Calculated properties

c-boron nitride / DFT-LDA / mean high-frequency relative permittivity: 4.563 / long-wavelength index of refraction (isotropic average): 2.136 / linear birefringence (e-ray index minus o-ray index): 0.000; vs measured: electronic permittivity = 4.5 (cubic, 300 K), refractive index = 2.1 (300 K, infrared); BN (hexagonal layered (hBN), P63/mmc): size of the birefringence = 0.9 (single crystal, at 250 nm, optically negative, imaging spectroscopic ellipsometry)
YNbO4 (yttrium niobate) [No. 13], under biaxial strain of +2.4% in the (001) plane / PET-MAD-S 1.6 (machine-learned potential) / strain energy: 11.20 meV per atom / average in-plane stress (tensile positive): 5.780 GPa
NiAg2Al3 [No. 123], under biaxial strain of +0.75% in the (001) plane / GGA-PBE / near-Fermi-level density of states (DOS, window half-width ≈ 0.2 eV): 0.274 states/eV per atom / strain energy: 0.158 meV per atom / average in-plane stress (tensile positive): 0.336 GPa
Sr2HfPbO6 [No. 225] / r2SCAN+rVV10 / E_form: -2.79 eV per atom